Within r2SCAN+D3, Pb2(VO)3(SeO3)5 (#62) is found to have an enthalpy of formation of -1.51 eV atom⁻¹. In the lab, Zn3P2 (P42/nmc) shows a formation enthalpy of -39.5 kcal/mol (tetragonal, 298 K, from red phosphorus). alpha-Zn3P2 (P42/nmc) was studied in r2SCAN+rVV10, where its enthalpy of formation equals -0.26 eV atom⁻¹. As measured, Ga2Se3 (Cc) has a = 6.661, b = 11.652, c = 6.649 Å (X-ray powder diffraction, on the paper's own axes). Within LAK, beta-gallium(III) selenide (#9) is found to have a cell length a of 6.821 Å, a b of 11.999 Å, a c-axis length of 6.800 Å and a β of 108.61 degrees. Experiment gives NaSi3BO8 (P-1) a volume of 11.33 Å³/atom (diffraction). NaSi3BO8 (P-1) was studied in r2SCAN+D3, where its average volume per atom equals 11.2 A^3/atom. In the lab, In(OH)3 (Im-3) shows a band gap of 5.17 eV. Within QSGW, indium hydroxide (In(OH)3) (#148) (single point on the r2SCAN geometry) is found to have a calculated Eg (direct) of 7.31 eV. In the lab, ZrZn2 (Fd-3m) shows a formation enthalpy of -148 kJ/mol (298 K). Within B3LYP, cubic Laves phase ZrZn2 is found to have an enthalpy of formation of -0.27 eV atom⁻¹. As measured, NdScO3 (Pnma) has a static permittivity of 27 (polycrystal, 298 K). Within HSE06+D3, perovskite neodymium scandate is found to have a static dielectric constant ε0 of 21.3. Within r2SCANh, Re2C (P63/mmc) is found to have an enthalpy of formation of -0.11 eV atom⁻¹. Pb2MnO4 (#114) (at the r2SCAN+U geometry) was studied in PBE0, where its calculated Eg (direct) equals 3.41 eV. When RbF (Fm-3m) is measured, the formation enthalpy is -2.847 eV/atom (298 K). Within rVV10, B1 rubidium fluoride is found to have an enthalpy of formation of -2.82 eV atom⁻¹. When WTe2 (Pmn21) is measured, a = 6.282, c = 14.07 Å (Td orthorhombic, 300 K, powder XRD, on the paper's own axes). tungsten ditelluride (WTe2) (#31) was studied in vdW-DF2, where its cell length a equals 3.669 Å, its b equals 6.490 Å and its c-axis length equals 15.113 Å. Experiment gives Mo5Si3 (I4/mcm) a volume of 14.17 Å³/atom (diffraction). tetragonal pentamolybdenum trisilicide was studied in optB86b-vdW, where its average volume per atom equals 14.3 A^3/atom. Tl4Ta2S11 (#2) (at the r2SCAN+rVV10 geometry) was studied in HISS, where its calculated Eg (direct) equals 2.52 eV. KSb5S8 (#7) was studied in DFT (LDA), where its average volume per atom equals 23.8 A^3/atom. In experiments on Tl2CdSnSe4 (I-42m), the band gap is 1.39 eV (optical). Tl2CdSnSe4 (#121) (at the r2SCAN+rVV10 geometry) was studied in hybrid DFT (HSE06), where its calculated bandgap energy equals 1.12 eV. 1T-HfTe2 (P-3m1) was studied in SCAN, where its calculated bandgap energy equals 0.00 eV. Within rVV10, orthorhombic GeS2 (Fdd2) is found to have a calculated Eg (direct) of 2.10 eV. calcite-type GaBO3 (R-3c) (on the r2SCAN structure) was studied in G0W0@r2SCAN, where its calculated Eg (direct) equals 7.31 eV. Na2Mg(CO3)2 (#148) was studied in HSEsol, where its calculated Eg (direct) equals 6.70 eV. Ba2BiFeS5 (#62) was studied in r2SCAN+D3, where its enthalpy of formation equals -1.46 eV atom⁻¹. Experiment gives CsSmCdSe3 (Cmcm) a band gap of 2.47 eV (single crystal, (010) face). Within BEEF-vdW, CsSmCdSe3 (#63) (remark: 4f levels left out) is found to have a calculated bandgap energy of 2.07 eV. When CeS (Fm-3m) is measured, the formation enthalpy is -456.47 kJ/mol (298 K). Within DFT (r2SCAN), rock-salt cerium monosulfide is found to have an enthalpy of formation of -2.36 eV atom⁻¹. When Be2B (Fm-3m) is measured, the bulk modulus is 126 GPa (ceramic, ultrasonic velocity). Within AM05, antifluorite diberyllium boride is found to have a compression modulus of 150 GPa. Measurements on LaCuOSe (P4/nmm) find a band gap of 2.8 eV (ZrCuSiAs type). lanthanum copper oxyselenide (LaCuOSe) (#129) was studied in r2SCAN0, where its calculated Eg (direct) equals 3.74 eV.